DFT results

* Sr₂Au₃Ag₄ (space group Fmmm), +1.5% [001] uniaxial strain, lateral dimensions fixed: r2SCAN+SOC calculated VBM–CBM gap 0.00 eV
* HfMo₂CrN₄ (space group P3m1): MGGAC calculated VBM–CBM gap 0.00 eV
* ErAuCu4 (space group F-43m): hybrid DFT (HSE06) calculated VBM–CBM gap 0.00 eV
* Ga₂AlN₂Sb (space group Imm2), constrained to the Ga₂AlN₂As lattice: hybrid DFT (HSE06) calculated VBM–CBM gap 0.00 eV
* FeNi9Pd2 (space group P4/mmm): r2SCAN+rVV10 calculated VBM–CBM gap 0.00 eV
* Ir₂Bi₅O₁₂ (space group C2/m): DFT (LDA) calculated VBM–CBM gap 0.00 eV
* MoSeTe, sheet: WC calculated VBM–CBM gap 1.33 eV
* ordered Cs₁.₅Rb₀.₅Se (space group Ibam): HISS+SOC calculated VBM–CBM gap 2.85 eV
* Sr₆TeS₄Se (space group C2/m), 0.5 GPa: SCAN calculated VBM–CBM gap 2.47 eV
* Ag₂TlSe₂ (space group I4/mmm): DFT-PBEsol calculated VBM–CBM gap 0.00 eV
* LaSH (space group P-6m2), at 3 GPa: GW (G0W0@HSE06) calculated VBM–CBM gap 3.36 eV
* TaSnSe₄ (space group P3̄m1): HSE06+D3(BJ) calculated VBM–CBM gap 0.00 eV
* NiAgGa₄ (space group P4/mmm): DFT (r2SCAN) calculated VBM–CBM gap 0.00 eV
* LiTiRhSn (space group F-43m): hybrid DFT (HSE06) calculated VBM–CBM gap 1.69 eV
* C₃H₅NTe₂ (space group P1̄), 1 GPa: evGW@r2SCAN calculated VBM–CBM gap 4.00 eV
* FeMn₂Ni (space group P2/m): PBEsol+DMFT calculated VBM–CBM gap 0.00 eV
* Sn₃ZnS₄ (space group R3̄m): hybrid DFT (HSE06) calculated VBM–CBM gap 0.00 eV
* pre-perovskite PbTiO3 (space group I4/m): hybrid DFT (HSE06) calculated VBM–CBM gap 3.48 eV
* LiMnBi (space group P4/nmm): DFT (r2SCAN) calculated VBM–CBM gap 0.64 eV
* TeAs₂ (space group P3̄m1), under uniaxial strain of +1.5% in the [11̄00] direction: HSE06+D3(BJ) calculated VBM–CBM gap 0.00 eV
* YScN₂ (space group C2/m): TPSS (remark: doubtful: the gap is so narrow that the bands may be crossed or inverted) calculated VBM–CBM gap 0.13 eV
* HfPtGe (space group Pnma), +1.5% biaxial strain in the (010) plane: DFT-PBEsol calculated VBM–CBM gap 0.00 eV
* Ge₂Ga₂Te₅ (space group P3̄m1), +1% (0001) biaxial strain: hybrid DFT (HSE06) calculated VBM–CBM gap 0.00 eV
* NiPbBr₆ (space group R3̄): hybrid DFT (HSE06) calculated VBM–CBM gap 0.76 eV
* C6H10N22O4 (space group P-1), at 3 GPa: HSE12s calculated VBM–CBM gap 3.72 eV
* VMn₃Te₈ (space group R3̄m): hybrid DFT (HSE06) calculated VBM–CBM gap 0.00 eV
* LiNbIrAl (space group P4̄2m), +0.8% (100) biaxial strain: HSEsol calculated VBM–CBM gap 0.00 eV
* YBiCu₂Te₄ (space group P2/m): hybrid DFT (HSE06) calculated VBM–CBM gap 1.82 eV
* wurtzite zinc sulfide, input structure: wurtzite (B4): TM calculated VBM–CBM gap 2.38 eV [expt.: band gap = 3.87 eV]
* beryllium sulfide (space group P3̄m1): r2SCAN+D3(BJ) calculated VBM–CBM gap 4.02 eV [expt.: BeS (F-43m): band gap = 5.5 eV]
* LaAuZn (space group Pnma): DFT-PBEsol calculated VBM–CBM gap 0.00 eV
* gamma-molybdenum monocarbide (space group P6̄m2), +1.8% [0001]/[112̄0] shear strain: hybrid DFT (HSE06) calculated VBM–CBM gap 0.00 eV [expt.: unstrained MoC (NaCl type, Fm-3m): band gap = 0 eV (a metal, no gap)]